Simulation summary

| Compound | Symmetry | Case | lab value | Theory | Remark | Enthalpy of formation [eV/atom] |
|---|---|---|---|---|---|---|
| AlCoRhHf | P4mm | - | - | PBEsol | - | -0.7 |
| GaBP₂ | P4̄m2 | - | - | SevenNet-l3i5 (machine-learned potential) | - | -0.3 |
| Al₃Ba₃SiGe₂H₃ | R3 | - | - | PET-OMAD-S (machine-learned potential) | - | -0.5 |
| W₃Nb | Fm3̄m | - | - | PET-OMAD-S (machine-learned potential) | - | 0.0 |
| ordered In₀.₅Al₀.₅N | P3m1 | - | - | PBEsol | - | -0.7 |
| SrPd2P2 | I4/mmm | - | - | r2SCAN | doubtful: it includes the strain energy of another functional's geometry | -0.9 |
| ordered Sc₀.₅Ga₀.₅N | P3m1 | - | - | PET-OMat-S (machine-learned potential) | - | -1.0 |
| MoSi₃C₄ | P3m1 | - | - | PBE | - | 0.0 |
| In₂Li₃ | R3̄m | - | formation enthalpy = -130.5 kJ/mol (298 K, solution calorimetry in liquid tin) | PW91 | - | -0.3 |
| Ni₂YB₂C | I4/mmm | - | - | PBE | - | -0.5 |
| WC-type ZrTe | - | - | - | PBE | - | -0.9 |
| BaSr3Cl8 | Pm-3m | - | - | PBE | - | -2.7 |
| Cu₂InSb | P6̄m2 | - | - | PBE | - | 0.0 |
| GaBAs₂ | P4̄m2 | - | - | PET-OMAD-S (machine-learned potential) | - | 0.0 |
| NbTa₂TiN₄ | I4̄m2 | - | - | LDA | doubtful: it includes the strain energy of another functional's geometry | -1.6 |
| ordered Cd₀.₅Hg₀.₅Se | P4̄m2 | - | - | MS2 | - | -0.4 |
| Nb2HfC | P63/mmc | - | - | PBEsol | - | -0.3 |
| Ir₂AgNi | P4/mmm | - | - | LDA | - | 0.4 |
| VMoTiC₂ | R3m | - | - | PBEsol | - | -0.5 |
| PbMgSe₂ | R3̄m | - | - | PW91 | - | -0.9 |
| Mg3S2 | R32 | - | - | PET-OMat-S (machine-learned potential) | - | -0.7 |
| Al₂InP₂Sb | I4̄m2 | - | - | RPBE | - | -0.3 |
| Al₃NiPtIr | P4mm | - | - | PBEsol | - | -0.8 |
| WZrN | P3m1 | - | - | PBEsol | - | -0.8 |
| ordered Cd₀.₅Hg₀.₅Te | P3m1 | - | - | LAK | - | -0.3 |
| CuRhRuNb | P4mm | - | - | PET-OMat-S (machine-learned potential) | - | -0.2 |
| NbZrC₂ | P4/mmm | superlattice with 1/1 periodicity | - | PBE+SOC | doubtful: it includes the strain energy of another functional's geometry | -0.8 |
| TiTaNbC3 | I4mm | - | - | PBEsol | - | -0.8 |
| RuPtAgTa | F-43m | - | - | PET-OMAD-S (machine-learned potential) | - | -0.1 |
| BiAgS₂ | R3̄m | - | BiAgS2 (phase not stated): formation enthalpy = -118.6 kJ/mol, or -0.3073 eV/atom (298 K, EMF) | r2SCAN+D4 | doubtful: it includes the strain energy of another functional's geometry | -0.4 |
| HfZr3Al2C2 | P3m1 | - | - | r2SCAN | - | -0.8 |
| L12 CuPt₃ | Pm3̄m | - | - | PBEsol | - | -0.1 |